Calculated properties

Q: What does r²SCAN+rVV10 give for BaPd4B [Pnma]?
A: The density of states within about 0.4 eV of the Fermi level is 0.275 states/eV per atom.

Task: estimate the HSE result for a 2D sheet of InBiS.
Answer: electron affinity 3.21 eV

Task: estimate the r²SCAN+D4 result for the (0 1 0) AgCd2GaSe4 surface [Cm] (10.4 Å thick).
Answer: calculated band gap 1.31 eV
As measured, bulk AgCd2GaSe4 (phase not stated) has a band gap of 1.74 eV (77 K, approximate value).

Q: What does SCAN+rVV10 give for the point defect Mn_Al (next to 1 C and 3 N) in Al6C3N2 [R-3m] (on 1 of 24 sublattice sites)?
A: The calculated gap between filled and empty levels is 0.000 eV.

Task: estimate the r²SCAN result for La6Zn17GaIn6 [C2].
Answer: density of states within about 0.4 eV of the Fermi level 0.404 states/eV per atom

Task: estimate the GGA-PBEsol result for the point defect Au_Cu in BaCuSn [P6_3/mmc] (on 1 of 8 sublattice sites).
Answer: density of states within about 0.4 eV of the Fermi level 0.736 states/eV per atom

Task: estimate the GGA-PBEsol result for the (0 0 1) SrPt4Ga2 surface [P4_2/mnm] (10.0 Å thick).
Answer: work function 4.29 eV

Q: What does DFT-LDA give for the (1 0 0) CuSn2GaO4 surface [C2/m] (11.3 Å thick) (remark: doubtful: it includes the strain energy of another functional's geometry)?
A: The surface energy is 0.59 J/m².

Task: estimate the B3PW91 result for the point defect Mo_In in YInO3 [P6_3cm] (on 1 of 6 sublattice sites).
Answer: calculated widest gap near the Fermi level 1.761 eV, calculated gap between filled and empty levels 1.470 eV, net spin moment of the cell 1 μB and largest spin moment on one atom 0.773 μB
As measured, undoped YInO3 (P63cm) has a band gap of 3.8 eV (powder, diffuse reflectance edge).

Task: estimate the r²SCAN result for the neutral point defect He_i in La3YSb4 [Cmmm] (supercell size: 32 atoms).
Answer: largest shift of a host atom 0.077 Å

Task: estimate the r²SCAN result for the (001) surface of ZrPdGe [Pnma] (3.8 Å film).
Answer: calculated band gap 0.00 eV

Q: What does HSE give for ScPd2Pb [Fm-3m]?
A: The density of states within about 0.2 eV of the Fermi level is 0.367 states/eV per atom and the mean Fermi velocity is 7.069 10⁵ m/s.

Task: estimate the TM result for a film, in (10-10) orientation, of MgCd3Zn2S6 (approximately 12 Å in thickness, {11-20}-oriented in the parent hexagonal frame, selenium in place of the outermost sulfur).
Answer: electron affinity 3.86 eV

Task: estimate the r²SCAN result for a neutral Ce interstitial in ceria (CeO2) [Fm-3m] (24-atom cell).
Answer: net spin moment of the cell 4 μB and largest spin moment on one atom 0.799 μB

Task: estimate the DFT-LDA result for the neutral point defect Cu_Ir in Ba2IrCu [R3m] (supercell size: 28 atoms).
Answer: density of states within about 0.4 eV of the Fermi level 0.716 states/eV per atom

Q: What does GGA-PBEsol give for the neutral point defect V_Ca (site 3 of 3) in Ca5Mg [P4/mmm] (Ca-rich limit, 24-atom supercell)?
A: The defect formation energy is 1.19 eV.